orthorhombic WRuO$_{4}$ in Cmmm
functional: DFT-PBEsol
theoretical band gap: 0.0 eV

orthorhombic HfZr$_{3}$O$_{8}$ in Amm2
functional: HSE06@PBE
theoretical band gap: 6.2 eV

cubic KCd$_{4}$La in F$\bar{4}$3m
functional: AM05
theoretical band gap: 0.0 eV

orthorhombic LuYZrTa in Pmm2, -2.25% equibiaxial strain in (001)
functional: optB88-vdW
theoretical band gap: 0.0 eV

monoclinic In$_{3}$Ag$_{5}$O$_{4}$ in Cm
functional: HSE06+D3(BJ)-ATM
theoretical band gap: 0.2 eV

rutile germanium dioxide in P4$_{2}$/mnm
functional: DFT (LDA)
theoretical band gap: 1.7 eV
experiment: optical gap 5.35 eV (rutile, direct-allowed transition)

monoclinic GeSi$_{2}$O$_{6}$ in C2, +2.4% equibiaxial strain in (001)
functional: SCAN
theoretical band gap: 5.1 eV

monoclinic CoNiCu in Cm, -3% uniaxial strain parallel to [010]
functional: DFT-PBEsol
theoretical band gap: 0.0 eV

zinc-blende ZnO, +3% biaxial strain parallel to (111), zero out-of-plane strain
functional: DFT-HSE06
theoretical band gap: 2.0 eV
experiment: unstrained ZnO (zinc blende, F-43m): band gap 3.27 eV

rhombohedral PbCdSeTe in R3m, -1.5% equibiaxial strain in (0001)
functional: WC
theoretical band gap: 0.0 eV

tetragonal KInClBr in P4mm
functional: DFT-HSE06
theoretical band gap: 3.3 eV

CaCNBi in R3m
functional: DFT-r2SCAN
theoretical band gap: 0.5 eV

tetragonal GaAl$_{3}$N$_{4}$ in P$\bar{4}$m2, -1.2% equibiaxial strain in (110)
functional: HSE06@PBE
theoretical band gap: 4.5 eV
experiment: Al0.75Ga0.25N (alloy, wurtzite, P63mc): band gap 5.25 eV (film, 300 K, deep-UV photoluminescence)

monoclinic Mg$_{3}$ZnS$_{4}$ in C2/m
functional: WC
theoretical band gap: 1.6 eV

trigonal Au$_{2}$PbSnO$_{4}$ in P$\bar{3}$m1
functional: DFT (LDA)
theoretical band gap: 0.0 eV

trigonal SnSi$_{3}$O$_{8}$ in P3, +1.5% equibiaxial strain in (0001)
functional: HSE06@PBE
theoretical band gap: 5.3 eV

Ag5NiSn2 in Pmm2, +2% uniaxial strain along [100]
functional: LAK
theoretical band gap: 0.0 eV

tetragonal MgHg$_{4}$S$_{5}$ in I$\bar{4}$, -3% uniaxial strain parallel to [110]
functional: RPBE+D3
theoretical band gap: 0.3 eV

trigonal La$_{2}$Au$_{2}$GePb in P3m1
functional: DFT-PBEsol
theoretical band gap: 0.0 eV

orthorhombic Ni$_{8}$Ge$_{3}$Si in Imm2, at a pressure of 6 GPa
functional: DFT-PBEsol
theoretical band gap: 0.0 eV

Ta$_{3}$MoSe$_{8}$, freestanding sheet
functional: DFT-PBEsol
theoretical band gap: 0.0 eV

B2 YMg in Pm$\bar{3}$m
functional: DFT-r2SCAN
theoretical band gap: 0.0 eV

YGa2AlN4 in P2/m
functional: GW (G0W0 from PBEsol)
theoretical band gap: 1.9 eV

orthorhombic tantalum pentoxide (Ta$_{2}$O$_{5}$) in Cmmm, at a pressure of 7.5 GPa
functional: HSE06@PBE
theoretical band gap: 4.0 eV
experiment: Ta2O5 (phase not stated) at ambient pressure: band gap 4.2 eV (300 K)